Calculated properties

- InVO4-III, +2% biaxial strain in the (001) plane: HSE volume 14.0 Å³/atom; vs measured: unstrained InVO4 (Cmcm): volume 13.53 Å³/atom (diffraction)
- HfNbInC (space group P-3m1): AM05 volume 16.2 Å³/atom
- half-Heusler TiPtGe (space group F-43m), -1.2% biaxial strain in the (110) plane: MS2 volume 17.1 Å³/atom
- Cs2Rh2NiS4 (space group Cmme): r²SCAN volume 25.4 Å³/atom
- Pd6Cu2Zn (space group Fmmm): r²SCAN+rVV10 volume 13.8 Å³/atom
- VPt3Se6Te2 (space group P3m1): rev-vdW-DF2 volume 21.8 Å³/atom
- Sc2FeAg (space group P4/mmm): GGA-PBEsol volume 16.9 Å³/atom
- MnIrZn4 (space group C2/m): r²SCAN volume 13.7 Å³/atom
- DyInSe2 (space group R-3m): SevenNet-0 (machine-learned potential) volume 28.9 Å³/atom
- Fe5Co3 (space group I4/mmm): HSE volume 11.9 Å³/atom
- MnAu4CuGa2 (space group P4/mmm): DFT-LDA (remark: not the ground state) volume 15.1 Å³/atom
- CrSi (space group P213), +1.5% biaxial strain in the (110) plane: PET-OMat-S (machine-learned potential) volume 12.3 Å³/atom; vs measured: unstrained CrSi (P213): volume 12.33 Å³/atom (diffraction)
- GaB2NSb2 (space group P3m1): GGA-PBEsol volume 16.0 Å³/atom
- rock salt CdS (space group Fm-3m), +1.2% biaxial strain in the (111) plane: r²SCAN volume 20.6 Å³/atom; vs measured: unstrained CdS (F-43m): volume 24.81 Å³/atom (diffraction)
- ordered WSe1.25Te0.75 (space group P3m1), +2% biaxial strain in the (0001) plane: r²SCAN+D3(BJ) volume 23.0 Å³/atom
- CsBiTe2 (space group R3m): PET-MAD-S 1.6 (machine-learned potential) volume 41.4 Å³/atom
- Nb4ZrC4 (space group I4/m): r²SCAN volume 12.8 Å³/atom
- CaZnBiSb (space group I4/mmm): r²SCAN volume 26.9 Å³/atom
- fcc Ar (space group Fm-3m), at 6 GPa: vdW-DF3-opt2 volume 23.9 Å³/atom
- Ca2WO4 (space group I4/mmm): r²SCAN volume 13.1 Å³/atom
- CrRhPtPd (space group P4mm): r²SCAN volume 14.2 Å³/atom
- ordered GaSbSe1.5Te1.5 (space group Imm2): r²SCAN volume 26.6 Å³/atom
- Ga2Al6N6AsP (space group Cm), +3% uniaxial strain along [100]: GGA-PBEsol volume 13.2 Å³/atom
- Cd7STe6 (space group R3m): PET-OMAD-S (machine-learned potential) volume 32.8 Å³/atom